DFT results

Task: estimate the r²SCAN+D4 result for SbBrF<sub>2</sub> [No. 36].
Answer: net magnetic moment μ 0.00 Bohr magnetons per atom

Task: estimate the the Boltzmann equation for a metal (r²SCAN, scaled by Ziman's formula, with PBEsol's spin-orbit correction) result for K<sub>2</sub>BaTe [No. 139] (spin-orbit: if heavy).
Answer: phonon contribution to the resistivity at 77 K from Ziman's formula with the r2SCAN functional and any spin-orbit coupling (SOC) correction 4.52 μΩ·cm

Q: What does r²SCAN give for MoGeSi [No. 153]?
A: The ΔH<sub>f</sub> is -0.21 eV atom⁻¹.

Task: estimate the Eliashberg theory (on r²SCAN's linear response, with PBEsol's spin-orbit correction) result for Nb12SnGe3 [Fm-3] (spin-orbit: if heavy).
Answer: r2SCAN superconducting coherence length in the clean limit, including any spin-orbit correction 4 nm, relative spread of the superconducting gap over the Fermi surface (r2SCAN, with any SOC correction) 33 % and electron–phonon coupling constant times mean square phonon energy (r2SCAN, including any spin–orbit correction) 505 meV²

Task: estimate the r²SCAN+U result for Ti<sub>7</sub>O<sub>13</sub> [No. 2].
Answer: lowest optical phonon frequency 103 cm^-1

Task: estimate the r²SCAN result for Fe<sub>2</sub>CoRh [No. 51].
Answer: modulus of rigidity 96 GPa and modulus of elasticity 249 GPa

Q: What does r²SCAN give for Y<sub>3</sub>Mg [No. 166]?
A: The ΔH<sub>f</sub> is 0.04 eV atom⁻¹.

Q: What does GW (G0W0@r²SCAN) give for B8 MgTe (start: r²SCAN)?
A: The calculated band gap is 2.08 eV.
As measured, MgTe (F-43m) has a band gap of 3.5 eV (quoted in the Experimental column of Table 1).

Task: estimate the HSE06 result for CsUO<sub>3</sub> [No. 221].
Answer: calculated band gap 3.69 eV

Task: estimate the r²SCAN result for a (10-1) slab of Sc<sub>4</sub>Co<sub>2</sub>Cd<sub>2</sub>In<sub>3</sub> [No. 10].
Answer: E<sub>vac</sub> − E<sub>F</sub> 4.21 eV

Task: estimate the r²SCAN+rVV10 result for TaC [No. 194].
Answer: modulus of rigidity 226 GPa and modulus of elasticity 556 GPa
Experiment gives TaC (B1, Fm-3m) a shear modulus of 220 GPa (300 K). Experiment gives TaC (Fm-3m) a Young's modulus of 560 GPa.

Q: What does r²SCAN give for the (20-1) surface of Mg2AlF7 [C2/m]?
A: The surface formation energy is 0.33 J/m2.

Task: estimate the r²SCAN result for Ti3Pt2CuO [Fd-3m].
Answer: ΔH<sub>f</sub> -1.35 eV atom⁻¹

Task: estimate the r²SCAN with the coupling to phonons result for Ti<sub>2</sub>NbO [No. 65] (spin-orbit: if heavy).
Answer: r2SCAN electronic specific heat coefficient γ, including any spin-orbit correction 5.11 mJ/(mol K²)

Q: What does r²SCAN give for Lu<sub>3</sub>ZrN<sub>4</sub> [No. 221]?
A: The RMS Fermi velocity v<sub>F</sub>,rms is 9.39 10⁵ m/s, the ω<sub>p</sub>,a is 4.83 eV, the plasma frequency ω<sub>p</sub> along b is 4.83 eV and the intraband plasma frequency for c-axis polarisation is 4.83 eV.

Q: What does Boltzmann equation in r²SCAN give for CuAuGaAlTe<sub>4</sub> [No. 82] (temperature: 300)?
A: The orientation-averaged phonon thermal conductivity at 300 K from r²SCAN Boltzmann transport calculations is 1.40 W m-1 K-1, the lattice thermal conductivity along the least conductive direction at 300 K (BTE, r2SCAN) is 1.18 W m-1 K-1, the ratio of largest to smallest principal lattice thermal conductivity at 300 K from the phonon Boltzmann equation at the r²SCAN level is 1.28, the average phonon broadening relative to mode frequency at 300 K from the BTE with the r2SCAN functional is 3.79 % and the fraction of the phonon thermal conductivity carried by interband tunneling at 300 K (r2SCAN BTE) is 6.66 %.

Q: What does r²SCAN give for the (100) surface of Li3Mn3Sn2 [Cmmm]?
A: The surface formation energy is 0.82 J/m2.

Task: estimate the r²SCAN result for Zr3Be2Ge2 [Immm].
Answer: net magnetic moment μ 0.00 Bohr magnetons per atom

Task: estimate the r²SCAN+U result for HfVO3 [Pna21].
Answer: ΔH<sub>f</sub> -3.12 eV atom⁻¹

Q: What does strained cells' levels (r²SCAN, without spin-orbit coupling) give for K<sub>2</sub>PbUO<sub>6</sub> [No. 225] (temperature: 900, bands: hse06, carriers: electrons, doping: 19)?
A: The deformation potential Ξ of the conduction band is 2.3 eV.

Q: What does r²SCAN give for Ba<sub>2</sub>MoO<sub>5</sub> [No. 33]?
A: The modulus of rigidity is 38 GPa and the modulus of elasticity is 96 GPa.

Task: estimate the r²SCAN+rVV10 result for Zn<sub>3</sub>In<sub>20</sub>SnO<sub>32</sub> [No. 215].
Answer: ΔH<sub>f</sub> -1.74 eV atom⁻¹

Q: What does Boltzmann equation in r²SCAN give for Sn<sub>3</sub>O<sub>4</sub> [No. 135] (temperature: 300)?
A: The orientation-averaged phonon thermal conductivity at 300 K from r²SCAN Boltzmann transport calculations is 7.11 W m-1 K-1, the lattice thermal conductivity along the least conductive direction at 300 K (BTE, r2SCAN) is 5.33 W m-1 K-1, the ratio of largest to smallest principal lattice thermal conductivity at 300 K from the phonon Boltzmann equation at the r²SCAN level is 2.00, the average phonon broadening relative to mode frequency at 300 K from the BTE with the r2SCAN functional is 1.67 % and the fraction of the phonon thermal conductivity carried by interband tunneling at 300 K (r2SCAN BTE) is 4.29 %.

Task: estimate the r²SCAN result for a (11-20) slab of Cd<sub>4</sub>ZnO<sub>5</sub> [No. 160].
Answer: ionization potential 5.76 eV

Q: What does r²SCAN+rVV10 give for a (001) slab of In<sub>3</sub>AsS<sub>3</sub> [No. 8] (remark: perhaps lowered by a distortion)?
A: The surface formation energy is 0.61 J/m2.

Q: What does HSE06 give for LuScAl2O6 [Pmn21]?
A: The calculated band gap is 6.79 eV.

Q: What does HSE06 give for β-cristobalite-type GeO<sub>2</sub> [No. 122]?
A: The calculated smallest direct band-gap energy E<sub>g</sub>,dir is 5.99 eV, the calculated E<sub>g</sub>^SOC is 5.80 eV, the crystallographic density D<sub>x</sub> is 3.50 g/cc and the decomposition energy (negative if stable) is 10 meV per atom.
When GeO2 (phase not stated) is measured, the density is 4.228 g/cm³ (given as specific gravity). When GeO2 (rutile, P42/mnm) is measured, the band gap is 4.68 eV (10 K, optical absorption) and the band gap is 4.68 eV.

Task: estimate the r²SCAN result for PbFCl-type ZrOS.
Answer: net magnetic moment μ 0.00 Bohr magnetons per atom

Task: estimate the r²SCAN+rVV10 result for MgHgSn2P4 [I-42m].
Answer: bulk modulus B 67 GPa

Q: What does Eliashberg theory (on r²SCAN's linear response, with PBEsol's spin-orbit correction) give for Ir6Zn2B [Fm-3m] (spin-orbit: if heavy)?
A: The r2SCAN superconducting coherence length in the clean limit, including any spin-orbit correction is 31 nm, the relative spread of the superconducting gap over the Fermi surface (r2SCAN, with any SOC correction) is 43 % and the electron–phonon coupling constant times mean square phonon energy (r2SCAN, including any spin–orbit correction) is 388 meV².

Q: What does phonons at Γ and the response to a field (r²SCAN+rVV10) give for Mg<sub>3</sub>AsP [No. 156] (temperature: 900, bands: hse06, carriers: electrons, doping: 19)?
A: The static dielectric constant used in AMSET is 20.4 and the ħω_po is 36 meV.

Task: estimate the r²SCAN result for CaVO<sub>2</sub> [No. 166].
Answer: crystallographic density D<sub>x</sub> 4.46 g/cc, decomposition energy (negative if stable) 36 meV per atom and E<sub>coh</sub> 5.83 eV atom⁻¹